{"formula": "USi3", "sg": "Pm-3m", "xc": "BLYP", "lattice constant a [Å]": 4.128, "lab value": "a = 4.035 Å (Cu3Au type)"}
{"formula": "rhombohedral CsGeBr3", "xc": "r2SCAN+rVV10", "volume [Å³ per atom]": 34.8}
{"formula": "PtHg2", "sg": "P4/mmm", "xc": "B3LYP", "lattice constant a [Å]": 4.885, "lattice constant c [Å]": 3.012, "lab value": "a = 4.68, c = 2.91 Å"}
{"formula": "VAu2", "sg": "Cmcm", "xc": "optB88-vdW", "spin moment of V [μB]": 1.98}
{"formula": "wurtzite ZnO", "sg": "P63mc", "xc": "r2SCAN", "static dielectric constant": 9.1, "lab value": "static permittivity 9.26"}
{"formula": "YNiSi3", "sg": "Cmmm", "xc": "revPBE", "longitudinal speed of sound [km/s]": 7.00, "transverse speed of sound [km/s]": 4.23, "Debye temperature [K]": 544, "lab value": "Debye temperature 466 K (orthorhombic Cmmm, single crystal, calorimetric, thermal relaxation calorimetry)"}
{"formula": "alpha-MnSO4", "xc": "SCAN", "remark": "in its own antiferromagnetic order", "magnetic moment [μB per atom]": 0.00}
{"formula": "PbSiO3", "sg": "P2/c", "xc": "optB86b-vdW", "computed band gap [eV]": 3.07}
{"formula": "kyawthuite (BiSbO4)", "xc": "PBE0", "computed least direct gap [eV]": 5.14}
{"formula": "zinc blende GaN", "sg": "F-43m", "xc": "PET-OMAD, harmonic, on a structure that the potential relaxed and DFT didn't", "remark": "without LO-TO splitting", "highest zone-center phonon [cm⁻¹]": 531, "lab value": "highest zone-centre phonon 552 cm⁻¹"}
{"formula": "VMoO5", "sg": "P4/n", "xc": "vdW-DF3-opt2", "volume [Å³ per atom]": 13.3, "lab value": "volume 13.30 Å³/atom (diffraction)"}
{"formula": "rock salt NbC", "sg": "Fm-3m", "xc": "HSEsol", "remark": "the same as without the splitting, since it is a metal in HSEsol", "highest phonon at Γ with LO-TO splitting [cm⁻¹]": 562}
{"formula": "CrP4", "sg": "C2/c", "xc": "MS2", "volume [Å³ per atom]": 15.5}
{"formula": "KI", "sg": "Fm-3m", "case": "on the r2SCAN+rVV10 structure", "xc": "HSE06", "computed band gap [eV]": 5.03, "lab value": "band gap 6.32 eV (from Wannier series limit, n=1 and 2 lines, optical exciton series)"}
{"formula": "tetragonal TiRh", "xc": "PBE0", "remark": "in its own antiferromagnetic order", "magnetic moment [μB per atom]": 0.00}
{"formula": "full-Heusler Ni2MnSn", "xc": "optB86b-vdW", "magnetic moment [μB per atom]": 1.00, "lab value": "saturation moment per atom 1.05 μB (L2_1 Heusler)"}